First-principles data

| crystal | space group | method | enthalpy of formation [eV per atom] | observed |
|---|---|---|---|---|
| CaYCuSe3 | Cmcm | r²SCAN | -1.74 | - |
| Sr2RhHfO6 | C2/m | r²SCAN | -2.75 | - |
| ZnAlAsS | R3m, No. 160 | r2SCAN+rVV10 | -0.79 | - |
| Cu$_7$Au$_6$ | R-3m, No. 166 | r²SCAN | 0.00 | - |
| ZrSiO$_4$ | F-43m, No. 216 | r²SCAN | -3.19 | ZrSiO4 (I41/amd): formation enthalpy -2034 kJ/mol |
| Ba$_3$Sc$_4$O$_9$ | R-3m, No. 166 | r²SCAN | -3.52 | - |
| Ca$_{24}$Ru$_5$VO$_{36}$ | P-3, No. 147 | r²SCAN | -2.75 | - |
| Ce$_2$Co$_{12}$Si$_7$ | P-6, No. 174 | r²SCAN | -0.44 | - |